DFT results

With DFT (PBEsol), we obtain for Be₂As₂O₇ (Cmmm, orthorhombic) a volume of 9.5 Å³/atom. Calculations on ZrNi₃P (I4/mmm, tetragonal) with r²SCAN+rVV10 yield a volume of 12.8 Å³/atom. Calculations on Pd₂HfO₅ (P2/m, monoclinic) (spin-paired calculation) with DFT (r2SCAN) yield a volume of 11.8 Å³/atom. Calculations on Rb₂SrBeH₆ (P1̄, triclinic) with DFT (r2SCAN) yield a volume of 16.0 Å³/atom. Calculations on Pt₄Au₅P (Cmmm, orthorhombic) with DFT (r2SCAN) yield a volume of 16.4 Å³/atom. Calculations on LiCuZnIn₂Te₅ (P1, triclinic) with r²SCAN+rVV10 yield a volume of 30.5 Å³/atom. With DFT (r2SCAN), we obtain for AgPdNbO4 (C2) a volume of 13.0 Å³/atom. Calculations on CuGaVO₅ (Pnma, orthorhombic) with r²SCAN+U yield a volume of 11.9 Å³/atom. With DFT (r2SCAN), we obtain for InTaF₃ (P1̄, triclinic) a volume of 19.5 Å³/atom. Calculations on TcN₂ (P2₁/c, monoclinic) with DFT (r2SCAN) yield a volume of 8.9 Å³/atom. Calculations on ScMg2Si2 (Cmmm) with DFT (r2SCAN) yield a volume of 18.7 Å³/atom. Calculations on Cu₄Fe₂O₅ (C2, monoclinic) with r²SCAN+U yield a volume of 14.2 Å³/atom. Calculations on NiCo2SnO6 (Pc) with r²SCAN+U+rVV10 yield a volume of 9.4 Å³/atom. Calculations on Mg₄Si (R3̄m, rhombohedral) with DFT (r2SCAN) yield a volume of 22.4 Å³/atom. Calculations on BiSbCl₈ (P2, monoclinic) with rev-vdW-DF2 yield a volume of 29.7 Å³/atom. Calculations on SrCa₂BiN₃ (P2₁/m, monoclinic) with DFT (r2SCAN) yield a volume of 21.4 Å³/atom. Calculations on Rb3Cu2Cl9 (R-3c) with DFT (r2SCAN) yield a volume of 26.6 Å³/atom. With r²SCAN+rVV10, we obtain for BiIn₃Te₆ (P3̄1m, trigonal) a volume of 36.5 Å³/atom. With DFT (r2SCAN), we obtain for BaVC (P4/nmm, tetragonal) a volume of 27.2 Å³/atom. With r²SCAN+U, we obtain for Ca₄NiO₅ (Pmma, orthorhombic) a volume of 12.7 Å³/atom. Calculations on NaCu₃Zn₂Ru₂O₁₂ (Pn3̄, cubic) with r²SCAN+U yield a volume of 10.1 Å³/atom. With r²SCAN+rVV10, we obtain for Y₂Rh₃AuHg₂ (Pmmm, orthorhombic) a volume of 18.1 Å³/atom. Calculations on TiGe₃N₅ (P3m1, trigonal) with DFT (r2SCAN) yield a volume of 12.1 Å³/atom. Calculations on W₃N₅ (Cmcm, orthorhombic) with DFT (r2SCAN) yield a volume of 12.1 Å³/atom. With DFT (r2SCAN), we obtain for Nb₃Mn₃ZnSi₂ (P6̄, hexagonal) a volume of 14.9 Å³/atom. As measured, Bi2O3 (P-421c) has a volume of 16.88 Å³/atom (diffraction). With DFT (r2SCAN), we obtain for Bi₂O₃ (P6₂, hexagonal) a volume of 22.2 Å³/atom. Calculations on ordered Hg₀.₂₅Zn₀.₇₅Se₀.₇₅S₀.₂₅ (Cm, monoclinic) with r²SCAN+rVV10 yield a volume of 23.1 Å³/atom. With r²SCAN+rVV10, we obtain for NaCd₄BiAs₄ (P2/m, monoclinic) a volume of 24.3 Å³/atom. With hybrid DFT (HSE06), we obtain for KTaS4 (P1) a volume of 30.8 Å³/atom. With DFT (r2SCAN), we obtain for V₂Cr₂C₃ (R3̄m, rhombohedral) a volume of 9.5 Å³/atom. With DFT (r2SCAN), we obtain for Au5Ge3F (P-62m) a volume of 17.3 Å³/atom. Calculations on YPd₃Bi₃ (Cmcm, orthorhombic) with r²SCAN+rVV10 yield a volume of 22.2 Å³/atom.